First-principles data

4H-BaMnO3 in P63/mmc, +3% biaxial strain in the (11-20) plane by HSE (remark: not the ground state) -> net spin moment 0.6 μB per atom
ordered Hf0.5Zr0.25Ti0.25Si in Pm, -1.6% biaxial strain in the (010) plane by RPBE -> near-Fermi-level density of states (DOS, window half-width ≈ 0.2 eV) 0.241 states/eV per atom
LuScTa2O8 in P2 by GGA-PBE -> cell volume per atom 12 Å^3/atom
ordered CdSe0.5Te0.5 in P3m1, +2.4% biaxial strain in the (0001) plane by LDA -> E(ε) − E(0) 8.408 meV per atom, average of the two in-plane principal stresses (tension taken as positive) 1.932 GPa
GdAgGe in P-62m, +1.6% biaxial strain in the (0001) plane, other dimensions held by GGA-PBEsol -> ⟨dNN⟩ 2.832 Å, shortest Ag nearest-neighbour distance 2.748 Å, distance from silver to the furthest atom in its first coordination sphere 3.352 Å
ordered CdMnP0.5As0.5 in P4mm by MACE-MPA-0 (machine-learned potential) -> lowest optical phonon frequency at Γ (imaginary shown as negative) 66.16 cm-1
ordered SnS0.6Se1.4 in Cm by r²SCAN+rVV10 (remark: doubtful: it includes the strain energy of another functional's geometry) -> formation energy from the elements -0.5 eV per atom
RuGa2 in Fddd by r²SCAN -> formation energy from the elements -0.4 eV per atom; vs expt.: formation enthalpy = -123 kJ/mol, or -0.4249 eV/atom (powder, high-temperature direct synthesis calorimetry)